| formula | space group | system | lab value | theory | remark | result |
|---|---|---|---|---|---|---|
| ordered AlSb0.75As0.25 | P-43m | - | - | DFT-PBE | - | length of lattice vector a 6.107 Å |
| CSi4 | C2/m | - | - | DFT-PBEsol | - | electronic density of states near the Fermi level (within about 0.2 eV) 0.105 states/eV per atom |
| (100) SnGeSiN4 surface | P2_1/m | film 14.2 angstroms in thickness | - | PET-OMat-S (machine-learned potential) | - | surface energy σ 1.64 J/m2 |
| TaSiC2 | P63mc | neutral C vacancy (next to 1 Si and 3 Ta), 32-atom cell, from the pure elements | - | PET-MAD-S 1.6 (machine-learned potential) | - | formation enthalpy 1.44 eV |
| ordered In0.5Al0.5Sb | P3m1 | neutral Al on the In site, cell size N_atoms = 36 | - | DFT-PBEsol | - | theoretical largest E_g near the Fermi energy 0.466 eV; theoretical highest occupied to lowest unoccupied eigenvalue gap 0.466 eV |
| sapphire (alumina) | - | (0001)-oriented surface, film 8.8 angstroms in thickness | - | PW91 | - | ionisation energy 6.58 eV |
| WP2 | Cmc21 | (010) surface, 16.7 Å film | - | DFT-PBEsol | - | vacuum work function 4.96 eV |
| Heusler Co2MnSi | Fm-3m | (110) surface, 7.8 Å film | - | DFT-PBE | doubtful: it includes the strain energy of another functional's geometry | surface energy σ 2.30 J/m2 |
| lithium bismuth antimonide (Li9Bi2Sb) | Immm | (001)-oriented surface, film 14.0 angstroms in thickness | - | r²SCAN+D3(BJ) | - | surface energy σ 0.74 J/m2 |
| GaIn5P3As3 | P3m1 | Ge-for-In substitution (site 4 of 5), 1 in every 20 substituted | - | DFT (LDA) | doubtful | M_tot per cell 0.323 Bohr magnetons; largest atomic spin magnetic moment 0.037 Bohr magnetons |
| sodium manganese chloride (Na2MnCl4) | Pbam | (010)-oriented surface, film 18.1 angstroms in thickness | - | DFT-PBE | - | surface energy σ 0.22 J/m2 |
| (11-20) ordered Cd0.5Hg0.5S0.5Se0.5 surface | R3m | film 8.5 angstroms in thickness | - | HSEsol | - | theoretical minimum direct energy gap 1.817 eV |
| barium lanthanum niobium oxide (Ba2LaNbO6) | C2/m | Ti-for-La substitution, 1 in every 4 substituted | - | vdW-DF | - | M_tot per cell 0.971 Bohr magnetons; largest atomic spin magnetic moment 0.602 Bohr magnetons |
| (11-20) ordered Mg0.5Zn0.5Se surface | P3m1 | film 4.1 angstroms in thickness | - | revPBE+D3 | - | ionisation energy 6.05 eV |
| ordered Si0.875Ge0.125 | R3 | - | - | DFT (r2SCAN) | - | volume per atom 18.4 Å3/atom |
| MoCrCN | P3m1 | - | - | SevenNet-l3i5 (machine-learned potential) | without LO-TO splitting | maximum zone-center phonon frequency (no LO-TO splitting) 856 cm-1 |
| alpha-CsHF2 | I4/mcm | (100) surface, 9.2 Å film | - | DFT-PBEsol | - | separation of the film's two opposite outermost atomic planes 7.370 Å; smallest interatomic separation 1.095 Å |
| 4H-Ag | P63/mmc | (0001) surface, 16.4 Å film | Ag (Fm-3m): mean surface energy 1.1 J/m² (at the melting point) | PBE+D3(BJ) | doubtful: it includes the strain energy of another functional's geometry | surface energy σ 1.37 J/m2 |
| Ru15Au | Fmm2 | - | - | DFT-PBE | - | electronic density of states near the Fermi level (within about 0.4 eV) 0.898 states/eV per atom |
| vacancy-ordered double perovskite Cs2SnCl6 | Fm-3m | (110) surface, 3.7 Å film | bulk Cs2SnCl6 (vacancy-ordered double perovskite, Fm-3m): band gap 3.9 eV | HSE06@PBE | - | theoretical minimum direct energy gap 4.543 eV |
| (11-20) wurtzite copper(I) chloride surface | P6_3mc | film 7.4 angstroms in thickness | bulk CuCl (F-43m): optical gap 3.2 eV (Z3 exciton absorption) | DFT (LDA) | - | theoretical band gap E_g 1.43 eV |
| cadmium mercury sulfide (Cd5HgS6) | P3m1 | neutral Cd vacancy (site 4 of 5), cell size N_atoms = 36 | - | r²SCAN+rVV10 | doubtful: the moment doesn't fit the electron count, so bands are partly filled on this k-mesh | M_tot per cell 0.625 Bohr magnetons; largest atomic spin magnetic moment 0.093 Bohr magnetons |
| iron (Fe) | Im-3m | (110)-oriented surface, film 13.6 angstroms in thickness | - | DFT (LDA) | - | net magnetization 2.02 μB per atom |
| metacinnabar (mercury sulfide) | - | neutral native Hg interstitial, cell size N_atoms = 32 | - | DFT-PBEsol | - | maximum atomic displacement in the host lattice 1.409 Å |
| Ge5Si | Imm2 | - | - | DFT-PBEsol | - | theoretical highest occupied to lowest unoccupied eigenvalue gap 0.103 eV |
| (10-10) Ga6AsP2Sb3 surface | P31m | film 6.2 angstroms in thickness | - | DFT (r2SCAN) | doubtful: it includes the strain energy of another functional's geometry | surface energy σ 0.53 J/m2 |
| (11-20) ordered Ge0.75Si0.25 surface | P3m1 | hydrogen-terminated film, 11.8 Å thick | - | DFT (r2SCAN) | - | theoretical minimum direct energy gap 1.395 eV |
| (110) ordered Ge0.5Si0.5O2 surface | C222_1 | film 15.2 angstroms in thickness | - | PBE+D3 | - | ionisation energy 8.12 eV |
| (11-20) ordered Hg0.25Mg0.75S0.75Se0.25 surface | P3m1 | film 8.3 angstroms in thickness | - | WC | - | ionisation energy 5.96 eV |
| copper indium oxide (CuInO2) | P3m1 | (11-20)-oriented surface, film 7.0 angstroms in thickness | - | PBE+D3(BJ) | - | vacuum work function 4.62 eV |
| Ti-Mo-Al compound TiMo3Al3 | R3 | Zr-for-Ti substitution, 1 in every 5 substituted | - | MACE-MPA-0 (machine-learned potential) | - | energy of substitution 0.66 eV |
| CdI2-type magnesium bromide | - | Se-for-Br substitution, -0.5% biaxial strain in the (0001) plane, 1/18 doping | - | PBE+D3(BJ) | - | length of lattice vector a 3.795 Å; c-axis length 6.218 Å; average nearest-neighbor distance at the 3-coordinate dopant site 2.607 Å; per-atom volume change ΔV/V_0 -1.029 % |